tetragonal TaKO2Cl2 (space group P4/mmm) by r2SCAN => volume 20.7 Å³ per atom
triclinic iridium ditelluride (space group P-1) by r2SCAN+rVV10 => volume 24.4 Å³ per atom [experimental value: IrTe2 (C2): volume = 23.77 Å³/atom (100 K, diffraction)]
ThZrN2 (space group R-3m) by r2SCAN+rVV10 => volume 14.2 Å³ per atom
monoclinic AlNaS2 (space group C2/c) by r2SCAN+rVV10 => volume 21.1 Å³ per atom
hexagonal Hg3AsSe4Br (space group P63mc) by HSE06+D3 => volume 26.3 Å³ per atom
monoclinic MgCaLiSiN3 (space group C2/m) by r2SCAN => volume 11.6 Å³ per atom
orthorhombic TaCo2Te2 (space group Pnma) by r2SCAN+rVV10 => volume 19.6 Å³ per atom
rhombohedral Ca3Na7K2O4 (space group R-3m) by r2SCAN => volume 25.8 Å³ per atom
RhSn (space group P6/mmm) by r2SCAN => volume 19.4 Å³ per atom [experimental value: RhSn (P213): volume = 16.90 Å³/atom (diffraction)]
hexagonal CoThSb (space group P63mc) by r2SCAN => volume 22.6 Å³ per atom
tetragonal Tl4Na (space group I4/mmm) by r2SCAN => volume 33.0 Å³ per atom
hexagonal TaNaSe2 (space group P63/mmc) by r2SCAN => volume 20.2 Å³ per atom
Li3AgH (space group Pm-3m) by r2SCAN => volume 12.9 Å³ per atom
rhombohedral PbAgF3 (space group R3c) by r2SCAN+rVV10 => volume 15.4 Å³ per atom
zinc-blende beryllium monoxide by r2SCAN => volume 6.8 Å³ per atom [experimental value: BeO (P63mc): volume = 6.90 Å³/atom (diffraction)]
triclinic potassium acid carbonate (KHCO3) (space group P1) by PBEsol => volume 13.0 Å³ per atom
tetragonal lanthanum(II) chloride (LaCl2) (space group I4/mmm) by r2SCAN+rVV10 => volume 24.8 Å³ per atom
orthorhombic CdBa3 (space group Cmcm) by r2SCAN => volume 52.5 Å³ per atom
PdTe4Se3 (space group R-3m) by r2SCAN+rVV10 => volume 25.3 Å³ per atom
trigonal ThLi2N2 (space group P-3) by r2SCAN => volume 13.0 Å³ per atom [experimental value: volume = 13.11 Å³/atom (diffraction)]
cubic YLiRb2F6 (space group Fm-3m) by r2SCAN => volume 15.5 Å³ per atom
LiZr2In3 (space group P4/mmm) by PBE => volume 20.9 Å³ per atom
orthorhombic YSCl (space group Pmmn) by r2SCAN+rVV10 => volume 26.5 Å³ per atom
Tl3AsTe3 (space group P213) by r2SCAN+rVV10 => volume 33.4 Å³ per atom
orthorhombic Au3Hf (space group Pmmn) by r2SCAN => volume 17.9 Å³ per atom
triclinic NaSbBr2F2 (space group P1) by r2SCAN => volume 26.5 Å³ per atom
cubic GaLa3 (space group Pm-3m) by PBEsol => volume 28.3 Å³ per atom
tetragonal CuLaSb2 (space group P4/nmm) by r2SCAN+rVV10 => volume 24.7 Å³ per atom
SmCrO3 (space group Pnma) by r2SCAN => volume 11.3 Å³ per atom [experimental value: SmCrO3 (Pm-3m): volume = 11.50 Å³/atom (diffraction)]
tetragonal AuIrTh (space group P4/nmm) by r2SCAN => volume 21.4 Å³ per atom
orthorhombic HgNa2S2 (space group Pnnm) by r2SCAN+rVV10 => volume 24.5 Å³ per atom
tetragonal magnesium difluoride (MgF2) (space group I4/m) by r2SCAN+rVV10 => volume 13.2 Å³ per atom [experimental value: MgF2 (P42/mnm): volume = 10.87 Å³/atom (diffraction)]